First-principles data

chalcopyrite AgGaS2 (space group I-42d), (100) in-plane biaxial strain of +0.8% | evGW0@r2SCAN | calculated E_g^dir 2.394 eV; vs experiment: unstrained AgGaS2 (chalcopyrite, I-42d): band gap 2.6 eV (direct, approximate)
ilmenite-type MnGeO3 (space group R-3), -1.5% biaxial strain in the (0001) plane | PBEsol+U | maximum local spin moment 4.601 Bohr magnetons; vs experiment: unstrained MnGeO3 (R-3): ordered moment 4.6 μB (for Mn, 4.2 K, time-of-flight neutron powder diffraction)
Al5 Cu2 Ni2 Rh1 (space group P4mm) | r2SCAN meta-GGA | K_0 165 GPa
Ir2 Si2 U1 (space group I4/mmm) | r2SCAN meta-GGA | DOS near E_F (about ±0.4 eV) 0.429 states/eV per atom | maximum local spin moment 2.372 Bohr magnetons; vs experiment: Ir2 Si2 U1 (CaBe2Ge2 type, P4/nmm): ordered moment 0.1 μB (for U, neutron diffraction)
Ga1 Pd5 (space group Pmmn) | r2SCAN meta-GGA | DOS near E_F (about ±0.4 eV) 0.856 states/eV per atom | Hill-averaged shear modulus G_H 23.23 GPa | Hill-averaged Young's modulus 66.82 GPa | Poisson's ratio (Voigt–Reuss–Hill average) 0.438 | aggregate compressional wave velocity V_P 4.324 km/s | polycrystalline shear wave velocity 1.432 km/s
Al2 Hf6 O1 (space group P-3m1) | DFT-LDA | DOS near E_F (about ±0.2 eV) 0.959 states/eV per atom
Co6 Ge2 Sc3 U1 (space group P3m1) | PBEsol+SOC | DOS near E_F (about ±0.4 eV) 1.110 states/eV per atom
LaSn (space group Pm-3m) | DFT (PBEsol) | heat of formation -0.69 eV atom⁻¹
TaNbCo2Al4 (space group P-4m2) | PET-OMat-S (machine-learned potential) | elastic stiffness c44 45.89 GPa | Poisson's ratio (Voigt–Reuss–Hill average) 0.349 | aggregate compressional wave velocity V_P 5.100 km/s | polycrystalline shear wave velocity 2.454 km/s | Debye temperature from elastic constants 335.3 K
Co1 Fe3 Pt4 (space group I4/mmm) | v2-sregTM (remark: not the ground state; doubtful: the cells may be in different spin or electronic states, so their differences needn't come from the stated change) | DOS near E_F (about ±0.4 eV) 0.678 states/eV per atom | spin polarization around the Fermi energy -24.28 %
Cu2 Hf1 Rh4 Si1 (space group P4/mmm) | MACE-MPA-0 (machine-learned potential) | heat of formation -0.62 eV atom⁻¹
Al5 Ir3 Pt2 (space group P4/mmm), (001) in-plane biaxial strain of +1% | r2SCAN meta-GGA (remark: doubtful) | strain energy 1.905 meV/atom
Ag2 Cd1 Se3 Si1 Te1 (space group Cm), at a pressure of 0.5 GPa | DFT (PBEsol) | volume per atom 26.0 Å3/atom
Cs1 I6 Mn1 Sc1 (space group P312) | HSE06 hybrid DFT | calculated VBM–CBM gap 3.20 eV
I2 Pb1, 2D form, under an in-plane biaxial strain of -1% | HSE06@PBE | calculated VBM–CBM gap 3.23 eV
Nb3C4 (space group Immm) | r2SCAN meta-GGA | theoretical density 7.415 g cm⁻³ | avg. NN distance r_NN 1.999 Å | unit cell dimension a 2.953 Å | cell length b 3.800 Å | cell parameter along the c axis 13.04 Å | average C-site bond length (first coordination sphere) 2.053 Å
O2BrF (space group Cc) | rev-vdW-DF2 (remark: doubtful) | electron effective mass m* 1.68 mₑ
La4Zn4InSn3 (space group Pm) | HSE06 hybrid DFT | calculated VBM–CBM gap 0.00 eV
Pt3Ni4Cu (space group I4/mmm) | DFT (PBEsol) | Hill-averaged shear modulus G_H 91.76 GPa | Hill-averaged Young's modulus 243.4 GPa | elastic stiffness c11 328.0 GPa | elastic stiffness c12 201.5 GPa | elastic stiffness c13 194.4 GPa | elastic stiffness c33 278.4 GPa
C10H4N4S4 (space group P2_1/c), at a pressure of 2 GPa | r2SCAN+D3(BJ) | electron effective mass m* 2.74 mₑ
C8H26Al2N4 (space group P-1), (001) in-plane biaxial strain of -1% | r2SCAN+D3(BJ) | calculated E_g^dir 4.218 eV
CrVZrN3 (space group P3m1), +0.75% biaxial strain in the (0001) plane | OFR2 (remark: doubtful) | DOS near E_F (about ±0.2 eV) 0.574 states/eV per atom | spin polarization around the Fermi energy -34.37 % | maximum local spin moment 2.440 Bohr magnetons
Mn1 Nb4 (space group I4/m), constrained to the V4Mn lattice | r2SCAN+rVV10 | DOS near E_F (about ±0.2 eV) 0.593 states/eV per atom
B20 MnGe, (111) in-plane biaxial strain of +1% | r2SCAN meta-GGA (remark: doubtful) | strain energy 1.597 meV/atom | average of the two in-plane principal stresses (tension taken as positive) 1.705 GPa